Simulation summary

defect chalcopyrite ZnGa2Se4 (I-4); rVV10; volume 25.1 Å³/atom
Eu9MgB20O41S2 (P63/m); PBE; volume 10.4 Å³/atom
MgCu2 (Fd-3m); PET-OMATPES (a learned potential that was trained on r2SCAN), at its own relaxed structure and not DFT's; volume 14.0 Å³/atom; vs experiment: volume 14.42 Å³/atom (diffraction)
tetragonal YNi2B2C (I4/mmm); PBEsol; volume 10.6 Å³/atom
Pt; HSEsol; volume 14.9 Å³/atom; vs experiment: volume 15.08 Å³/atom (diffraction)
α-ZnMoO4; RPBE (remark: it relaxed far from the starting structure); volume 16.0 Å³/atom; vs experiment: volume 14.27 Å³/atom (diffraction)
delta-Y2S3 (P21/m); vdW-DF2; volume 25.4 Å³/atom; vs experiment: volume 23.57 Å³/atom (293 K, diffraction)
NaOsO3 (Pnma); revPBE+D3; volume 10.9 Å³/atom